Computed values

| Formula | Symmetry | System | measured | Method | Calculated band gap [eV] |
|---|---|---|---|---|---|
| rhombohedral Mn2MoN | R3m | +2% biaxial strain in the (11-20) plane, other dimensions held | - | HISS | 0.00 |
| monoclinic Cs2Hg2Br2I3Cl | Pm | -0.8% uniaxial strain along [001] | - | RS-DDH | 4.03 |
| monoclinic Lu2ScAlO6 | C2/m | +1.5% uniaxial strain along [010] | - | DD-r2SCANH | 6.62 |
| tetragonal lithium barium orthosilicate (Li2BaSiO4) | I-42m | +2% biaxial strain in the (100) plane | - | B3PW91 | 6.57 |
| tetragonal Ta2Ir5RuGe4 | I4/mmm | +2.4% biaxial strain in the (001) plane, other dimensions held | - | mBEEF | 0.00 |
| triclinic C6H6In2F2Se4 | P-1 | at 1 GPa | - | rVV10 | 2.31 |
| Sc4SnC2Se | P-6m2 | - | - | HSE06 | 0.00 |
| CaBeNH | P3m1 | - | - | r2SCAN+SOC | 2.12 |
| rhombohedral Be2Zn5S4Se3 | R3m | - | - | HSE06 | 3.13 |
| C6H4F4Br2N2 | P-1 | on the lattice of C6H4F4I2N2 | - | HSE06+D3 | 4.87 |
| tetragonal Fe2WCSn | P4/mmm | on the lattice of Fe2CrCSn | - | LDA | 0.00 |
| trigonal Cd5ZnSSe5 | P3m1 | - | - | HSE06 | 1.57 |
| InGa5P2As4 | Pm | +2.4% biaxial strain in the (001) plane | - | DSH | 1.14 |
| monoclinic C6H9N3S2 | P2_1 | - | - | SCAN0 | 3.76 |
| rhombohedral CoNi2Pd3 | R32 | - | - | PBEsol+DMFT | 0.00 |
| cubic UNi4Zn | F-43m | +1.6% biaxial strain in the (001) plane | - | r2SCAN+SOC | 0.00 |
| TaNbN2 | Imm2 | - | - | PBEsol | 0.00 |
| triclinic MgCdHg2Se4 | P-1 | +1.2% biaxial strain in the (010) plane | - | PBEsol | 1.12 |
| orthorhombic W2SSe3 | Imm2 | - | - | r2SCAN+D3(BJ) | 1.11 |
| monoclinic C6H14S5 | C2 | at 3 GPa | - | HSE06+D3 | 4.77 |
| RbAuO2 | Cmcm | - | - | HSE06@PBE | 3.25 |
| rhombohedral Ga4Al3SbAs6 | R3m | +2.25% shear strain between [11-20] and [0001] | - | HSE06 | 0.75 |
| Co4PdPt | Cm | - | - | HSE06 | 0.00 |
| cubic Rb3CoH6 | Fm-3m | - | - | HSE06 | 4.46 |
| tetragonal SrCu2O2 | I4_1/amd | +1.5% biaxial strain in the (110) plane, other dimensions held | unstrained SrCu2O2 (I41/amd): band gap = 3.3 eV | GW (G0W0@r2SCAN) | 2.56 |
| Zn2SSe | Pmn21 | - | - | r2SCAN+D4 | 2.20 |
| orthorhombic TaNb | Pmm2 | - | - | MS1 | 0.00 |
| orthorhombic In2SnGeGa2Se6 | Amm2 | - | - | MGGAC | 0.00 |
| triclinic C4H20Cl6Ir2O6 | P-1 | - | - | r2SCANh | 3.40 |
| orthorhombic ScTeCl | Pmmn | - | - | r2SCAN | 0.74 |
| thortveitite-type In2Ge2O7 | C2/m | -2.4% biaxial strain in the (100) plane | unstrained In2Ge2O7 (C2/m): band gap = 4.43 eV | HSE06 | 4.01 |
| tetragonal TaAl8 | I4/mmm | - | - | LDA | 0.00 |